Mg2Pt2GeSi in P21/m by LDA -> atomic volume 16 A^3/atom
digallium tetrachloride (GaCl<sub>2</sub>) in Pnna by r2SCAN -> atomic volume 28 A^3/atom; vs experimental value: volume 27.92 Å³/atom (diffraction)
hafnium germanate (HfGeO<sub>4</sub>) in I4<sub>1</sub>/a by r2SCAN -> atomic volume 10 A^3/atom; vs experimental value: volume 10.34 Å³/atom (diffraction)
ordered Na<sub>0.25</sub>Li<sub>0.75</sub>I in Pm-3m by HSE06 -> atomic volume 29 A^3/atom
Ru<sub>3</sub>Ta<sub>6</sub>Y in P4/mmm by r2SCAN -> atomic volume 17 A^3/atom
Ga3AsTe2 in P63/mcm by r2SCAN -> atomic volume 32 A^3/atom
TlSrCl3 in Pnma by r²SCAN+rVV10 -> atomic volume 29 A^3/atom
SnGaZr in Cmmm by r2SCAN -> atomic volume 21 A^3/atom